At the WC level, CsMg4P3 [P4/mmm, #123] shows a theoretical smallest valence-to-conduction band gap at the same k-point of 1.589 eV.

According to HSE06 hybrid DFT, CdO3Sn [R3c, #161] has a theoretical smallest valence-to-conduction band gap at the same k-point of 2.469 eV and a hole effective mass (harmonic mean over directions) of 2.198 m0. Measurements on CdO3Sn (Pnma) find a band gap of 3.0 eV (powder).

At the GW (G₀W₀@r²SCAN) level, AlBNP [Pmc21] (+3% biaxial strain in the (100) plane) (remark: doubtful: the pseudopotential, basis or grid may have caused an error) shows a theoretical smallest valence-to-conduction band gap at the same k-point of 2.031 eV.

At the B3PW91 level, Ga4HgSb4Te [R3m, #160] (uniaxially strained by -2% along [11-20]) (remark: doubtful: differences from other cells or methods may come from unequal k-meshes, smearings or other settings) shows a theoretical smallest valence-to-conduction band gap at the same k-point of 0.729 eV.

At the DD-PBE0 level, Cl4Cu2Zn [I-42m, #121] shows a theoretical smallest valence-to-conduction band gap at the same k-point of 4.166 eV.

According to N12-SX, AsBaK [F-43m, #216] has a theoretical smallest valence-to-conduction band gap at the same k-point of 2.012 eV.

At the DD-r²SCANH level, InS4SbZn [Imma, #74] shows a theoretical smallest valence-to-conduction band gap at the same k-point of 2.304 eV.

According to DFT (PBEsol), AgMgScTe3 [Cm, #8] has a theoretical smallest valence-to-conduction band gap at the same k-point of 1.399 eV.

At the HSE06 hybrid DFT level, FH4K5 [R-3m, #166] (shear strain of +3.6% between the [0001] and [11-20] directions) shows a theoretical smallest valence-to-conduction band gap at the same k-point of 4.742 eV, a strain energy per atom of 1.140 meV per atom and a σ_shear of 0.463 GPa.

At the DFT-LDA level, zinc-blende MgTe (shear strain of +4.5% between the [001] and [110] directions) shows a theoretical smallest valence-to-conduction band gap at the same k-point of 2.027 eV. Measurements on unstrained MgTe (F-43m) find a band gap of 3.6 eV.

At the HSE06 hybrid DFT level, 2H-SZn (+1% biaxial strain parallel to (10-10)) shows a theoretical smallest valence-to-conduction band gap at the same k-point of 3.174 eV. Experimentally, unstrained SZn (2H, P63mc) has a band gap of 3.91 eV (2 K, gap at Gamma).

At the DFT-LDA level, Ba2RuH6 [Fm-3m] shows a theoretical smallest valence-to-conduction band gap at the same k-point of 2.024 eV.

At the HSE06 hybrid DFT level, AlBInP3 [Cm, #8] (uniaxially strained by +2.4% along [010]) shows a theoretical smallest valence-to-conduction band gap at the same k-point of 1.466 eV.

At the HSE06 hybrid DFT level, Cd2InN4P [Pmn21, #31] (in the unit cell of Mg2InPN4) shows a theoretical smallest valence-to-conduction band gap at the same k-point of 2.085 eV.

According to HSE06 hybrid DFT, F3K2Na [I4/mmm, #139] has a theoretical smallest valence-to-conduction band gap at the same k-point of 8.027 eV.

At the HISS+SOC level, AgCaH4Rb [I4mm, #107] (in the unit cell of RbKCaH4) shows a theoretical smallest valence-to-conduction band gap at the same k-point of 3.627 eV.

At the PBE0-1/3 level, Zn5S4Te [I-4m2] shows a theoretical smallest valence-to-conduction band gap at the same k-point of 3.404 eV, a polycrystalline shear modulus in the Voigt-Reuss-Hill approximation of 32.40 GPa, a modulus of elasticity (Hill average) of 84.31 GPa, an elastic stiffness coefficient c11 of 124.6 GPa, an elastic stiffness coefficient c12 of 32.64 GPa and an elastic stiffness coefficient c13 of 56.86 GPa.

According to r²SCANh, ordered Ga0.2Al0.8N [Imm2, #44] has a theoretical smallest valence-to-conduction band gap at the same k-point of 4.472 eV.

According to HSE06 hybrid DFT, AlGa3NP3 [R3m, #160] has a theoretical smallest valence-to-conduction band gap at the same k-point of 0.842 eV.

According to HSEsol+SOC, AlBa2O6Ta [Fm-3m, #225] has a theoretical smallest valence-to-conduction band gap at the same k-point of 5.073 eV.

According to GW (G₀W₀@HSE06), Ba3N2OZn [P4/mmm, #123] has a theoretical smallest valence-to-conduction band gap at the same k-point of 1.545 eV.

According to HSE06 hybrid DFT, KCuO2 [Cmcm] has a theoretical smallest valence-to-conduction band gap at the same k-point of 3.326 eV.

According to DD-RSH-CAM, rhombohedral Ca3O5Si (-3.6% biaxial strain parallel to (10-10)) has a theoretical smallest valence-to-conduction band gap at the same k-point of 6.627 eV.

According to GFN1-xTB (tight binding), 15R-CSi [R3m, #160] (P = 20 GPa) has a theoretical smallest valence-to-conduction band gap at the same k-point of 3.141 eV. Measurements on CSi (3C, F-43m) at ambient pressure find a smallest direct gap of 6.0 eV (298 K).